DFT results

revPBE predicts that Mn₄CdO₈ (space group C2/m) has a net moment of 0.12 μB/atom.

GGA-PBEsol predicts that La₂MnFeSi₂ (space group P4̄m2) has a net moment of 0.31 μB/atom.

r2SCAN+rVV10 gives NdGa3 (space group Pm-3m) (-1.6% biaxial strain in the (001) plane) a net moment of 0.00 μB/atom.

GGA-PBE predicts that VSe (space group P6₃/mmc) (remark: not the ground state; doubtful) has a net moment of 1.11 μB/atom.

AM05 gives GeFe2O4 (space group Fd-3m) a net moment of 1.14 μB/atom.

GGA-PBEsol gives ErTlTe₂ (space group R3̄m) a net moment of 0.68 μB/atom.

MS2 predicts that RhCo (space group Pm3̄m) has a net moment of 1.61 μB/atom.

optB86b-vdW predicts that Al₅Co₂MnPtNi (space group Pm) (in the Fe₅Co₂MnPtNi lattice) has a net moment of 0.10 μB/atom.

DFT-LDA gives BeCo3O4 (space group P3m1) (on the lattice of BeMg3O4) a net moment of 1.03 μB/atom.

r2SCAN meta-GGA gives MoReS₄ (space group P6̄m2) a net moment of 0.15 μB/atom.

GGA-PBEsol predicts that Al₂RuFeO₆ (space group C2/m) has a net moment of 0.23 μB/atom.

GGA-PBEsol predicts that CoAuCu (space group P3m1) (at 5 GPa) has a net moment of 0.00 μB/atom.

PBE+U gives GdCo₂Pb₉ (space group P6/mmm) a net moment of 0.79 μB/atom.

GGA-PBEsol predicts that Fe₂Pt₃Co₃ (space group P4mm) has a net moment of 1.43 μB/atom.

r2SCAN meta-GGA predicts that CoPtSSe (space group P6̄m2) (remark: not the ground state) has a net moment of 0.38 μB/atom.

GGA-PBE predicts that Li₂MnGe₂ (space group Imma) has a net moment of 0.00 μB/atom.

GGA-PBE predicts that Ti2CoAl (space group P4/mmm) has a net moment of 0.14 μB/atom.

DFT-LDA predicts that ReNbTe₄ (space group P3m1) has a net moment of 0.11 μB/atom.

DFT-LDA predicts that PbBiFeTiO6 (space group Imm2) (+3% biaxial strain in the (001) plane) has a net moment of 0.50 μB/atom.

GGA-PBEsol gives TiNbO₄ (space group I4̄m2) (+2.4% biaxial strain in (001), no Poisson relaxation) a net moment of 0.10 μB/atom.

TPSS predicts that perovskite TlMnF₃ (+2.25% uniaxial deformation along [001], cell otherwise fixed) has a net moment of 0.00 μB/atom.

Measurements on Fe (Im-3m) find a saturation moment per atom of 2.2 μB (bcc, 0 K). PW91 gives bcc Fe a net moment of 2.09 μB/atom.

GGA-PBE predicts that YNi₄B₄ (space group P4₂/nmc) has a net moment of 0.00 μB/atom.

r2SCAN meta-GGA predicts that CuCoV₂O₇ (space group C2) has a net moment of 0.00 μB/atom.

PBE+U predicts that Li₄Cr₃FeO₈ (space group C2) has a net moment of 0.12 μB/atom.

GGA-PBE predicts that Fe6InGe6 (space group P6/mmm) has a net moment of 0.00 μB/atom.

HSE06 hybrid DFT predicts that BaMnO₃ (space group R3m) has a net moment of 0.20 μB/atom.

GGA-PBE gives TiV₃O₆ (space group R3) ((0001) in-plane biaxial strain of +1%) a net moment of 0.13 μB/atom.

When Fe0.25Co0.25Ni0.25Pt0.25 (alloy, Fm-3m) is measured, the saturation moment per atom is 1.464 μB (magnetization isotherm at 50 K). GGA-PBEsol predicts that FeCoPtNi (space group Pmmm) has a net moment of 1.39 μB/atom.

DFT-LDA predicts that Mn₆AlSi (space group Pm3̄) (in the Mo₆AlSi lattice) has a net moment of 2.10 μB/atom.

r2SCAN meta-GGA predicts that Sr₃PdVO₆ (space group R3̄c) has a net moment of 0.00 μB/atom.

WC predicts that PdNi₉Al₂ (space group P4/mmm) (-3% biaxial strain in (001), no Poisson relaxation) (remark: doubtful) has a net moment of 0.20 μB/atom.